rock-salt CsF [Fm-3m], +2% biaxial strain in the (001) plane by MACE-MPA-0 (machine-learned potential) (remark: without LO-TO splitting) → top optical phonon 119 cm-1; vs lab value: CsF (Fm-3m): highest zone-centre phonon = 127 cm⁻¹ (film, far-infrared transmission)
beta-Li₃N [P6₃/mmc], +2.25% (10-10) biaxial strain by LDA → energy relative to the unstrained cell 3.664 meV/atom, mean in-plane stress, positive in tension 3.641 GPa
Cd2SnSiN4 [Pc], +4.5% shear strain between [010] and [001] by PBE → mean electron mass 0.13 m_e
cubic perovskite MoBaO₃ [Pm-3m], at 15 GPa by PBE → lowest optical phonon at the zone centre (negative if imaginary) 155.1 cm⁻¹
ordered Sn₀.₂Si₀.₈ [R3m], +1.2% (0001) biaxial strain by GFN1-xTB (tight binding) → volume 24.1 Å³/atom
Cr2Te3 [R-3] by r2SCAN → net moment 0.02 μB/atom; vs lab value: Cr2Te3 (P-31c): net moment = 0.8 μB/atom (from magnetisation measurements)
ZnCd3Se4 [I-42m], -2.4% uniaxial strain along [110] by PBE+D3(BJ) → energy relative to the unstrained cell 1.331 meV/atom, uniaxial stress, positive in tension -0.780 GPa
tungsten rhenium sulfide (WReS₄) [P-6m2] by PBE+D3(BJ) → lattice constant a 3.148 Å, lattice constant c 11.97 Å, density 8.053 g/cm³, mean distance to the nearest neighbour 2.401 Å